DFT results

Calculations on Cu₄AuZr (F4̄3m, #216) with r²SCAN yield a lattice constant a of 6.920 Å.

In experiments on MnGdO3 (Pnma), the volume is 11.59 Å³/atom (diffraction). With PBEsol, we obtain for orthorhombic MnGdO₃ (remark: not the ground state) a volume of 11 Å³/atom.

With BEEF-vdW, we obtain for the (100) surface of ZrTa2N (P4/nmm) (8.2 Å film) (remark: doubtful: it includes the strain energy of another functional's geometry) a surface energy of 2.6 J/m2.

Calculations on a (110) slab of Ir₂TaZr (P4/mmm, #123) (10.5 Å film) with HSE12s yield a calculated band gap of 0.0 eV.

Calculations on a neutral Si-on-Pd antisite (3-fold site) in Ru3PtPd2Si3 (Pm) (36-atom cell, from the pure elements) with PBEsol (remark: doubtful: the cell, or its vacuum, may be too small for this result) yield a formation energy of -0.2 eV.

Calculations on a neutral He interstitial in Ir2InO6 (P-31m) (27-atom cell) with HSE06 yield a net spin moment of the cell of 9 μB and a largest spin moment on one atom of 0.752 μB.

Calculations on O_C in Sc₅C (R3̄m, #166) (1 in 4) with TM yield a density of states within about 0.4 eV of the Fermi level of 1.274 states/eV per atom.

Calculations on a (100) slab of CaSrGe (P4/nmm, #129) (17.1 Å film) with LAK yield an ionization energy of 3.0 eV.

Calculations on Cu substituting for Mo in Mo3Al2C (P4132) (1 in 12) with LDA (remark: doubtful: it includes the strain energy of another functional's geometry) yield a substitution energy of 0.9 eV.

With PBEsol, we obtain for neutral Mo_Rh in RhMoZrHf (P4mm, #99) (32-atom cell) a density of states within about 0.4 eV of the Fermi level of 0.827 states/eV per atom.

With HSE06, we obtain for Al substituting for Cd in CdInSbSe (R3m) (1 in 7) a calculated gap between filled and empty levels of 0.000 eV.

Calculations on ordered Hf₂.₅Ti₀.₅ZrO (I4/mmm, #139) with TM (remark: doubtful: it includes the strain energy of another functional's geometry) yield a formation energy of -1.1 eV/atom.

Calculations on neutral V_Sn (site 2 of 2) in SnO₂ (Pnma, #62) (48-atom cell, O-rich) with MACE-MPA-0 (machine-learned potential) yield a formation energy of 4.2 eV.

Calculations on a (010) slab of ZrHf₂Sc₃N₆ (C2/m, #12) (9.5 Å film) with r2SCAN+SOC (remark: doubtful: it includes the strain energy of another functional's geometry) yield a surface energy of 3.2 J/m2.

Calculations on neutral V_As (next to 4 Ga) in Ga₃BNAs₃ (P1, #1) (32-atom cell) with r²SCAN yield a mean outward shift of the defect site's first shell of neighbours of -0.448 Å and a largest shift of a host atom of 0.573 Å.

Calculations on a (110) slab of Zn₂Mg₃Sr₄ (C2/m, #12) (4.3 Å film) with PBEsol yield a surface energy of 0.6 J/m2.